DFT results

| Compound | Space group | System | Method | Remark | Result | experiment |
|---|---|---|---|---|---|---|
| MnFeCoSn | F4̄3m, No. 216 | uniaxial strain ∥ [110]: -0.75% | PBEsol | - | net spin moment 1.02 μB/atom | unstrained MnFeCoSn (F-43m): saturation moment per atom 1.025 μB (5 K, SQUID-VSM magnetometry) |
| PbBi₂TiO₆ | R3, No. 146 | under biaxial strain of -1% in the (0001) plane | r2SCAN | doubtful | average electron effective mass 1.03 m_0 | - |